First-principles data

B3 Mn2 (Cmcm), (151) slab by r²SCAN → surface energy 2.0 J/m2
Cr1 O5 Ti2 (P-1) by r²SCANh → band gap by r2SCANh 1.11 eV, excess of the least direct gap over the band gap by r2SCANh 0.00 eV
Si1 Te1 (R3m) by r²SCAN+rVV10 → computed band gap 0.0 eV; vs measured: Si1 Te1 (amorphous): optical gap = 1.24 eV (mobility edge to mobility edge transition, pump-probe reflectivity)
In1 Ni2 Ti2 (P4<sub>2</sub>/mnm) by HSE → computed band gap 0.0 eV
Co2 O8 Te3 (C2/c), transition: Néel by HSE06 fit to orders → mean-field Néel temperature by the fit to orders in HSE06 49 K, Curie-Weiss temperature by the fit to orders in HSE06 -56 K, magnon bandwidth by the fit to orders in HSE06 8 meV, magnon speed by the fit to orders in HSE06 3.6 km/s
sigma-Ni<sub>2</sub>P<sub>2</sub>O<sub>7</sub> by r²SCAN+DMFT at 600 K, paramagnetic → largest instantaneous local moment along one axis by DMFT 1.93 μB, paramagnet's largest lasting local moment along one axis by DMFT 1.90 μB, gap of the paramagnet by DMFT 7.0 eV
Ca1 Ge4 O9 (C2) by HSE → computed band gap 4.1 eV
FeSi-type CrSi by r²SCAN → volume 12 Å³/atom; vs measured: volume = 12.33 Å³/atom (diffraction)
Be1 Mg1 P4 Si2 (I-4) by r²SCAN → net magnetic moment 0.0 μB/atom
pyrite-type CoPS by r²SCAN+rVV10 → computed band gap 1.4 eV; vs measured: CoPS (pyrite-type derivative, tetragonal): band gap = 0.4 eV (298 K)
Bi4 Cu3 Nd3 (I-43d), (100) slab by r²SCAN (remark: may be polar) → surface energy 1.0 J/m2
Mg3 Ni1 O4 (Pm-3m) by r²SCAN+U+rVV10 → net magnetic moment 0.0 μB/atom